Simulation summary

Formula; Space group; Theory; Theoretical band gap [eV]; lab value
cubic Fe₂VGa; No. 225; DFT-HSE06; 0.00; -
tetragonal Ba₉Hg₂Te₉; No. 139; r²SCAN+rVV10; 1.38; -
orthorhombic CsNaTeOF₆; No. 36; DFT-HSE06; 4.68; -
Sr2GeO4; I4/mmm; DFT-HSE06; 4.65; -
trigonal tungsten sulfoselenide; No. 159; DFT-HSE06; 1.72; WSeS (P3m1): optical gap = 1.84 eV (film, 1 layer, photoluminescence band centre)
monoclinic sodium trivanadate; No. 11; DFT-HSE06; 3.42; -
trigonal Cr₂ZrTe₄; No. 157; r²SCAN+rVV10; 0.00; -
tetragonal Ba₄Al₆O₁₂(O₂); No. 121; DD-r²SCANH with spin-orbit coupling; 5.91; -
cubic LiCuTe; No. 216; DD-r²SCANH with spin-orbit coupling; 2.20; -
Cu8PdO9; C2/c; DFT-HSE06; 2.79; -
tetragonal ordered PbW₀.₅Mo₀.₅O₄; No. 82; QSGW; 5.04; -
orthorhombic Sr₅Ge₂Te₂; No. 64; r²SCANh; 1.51; -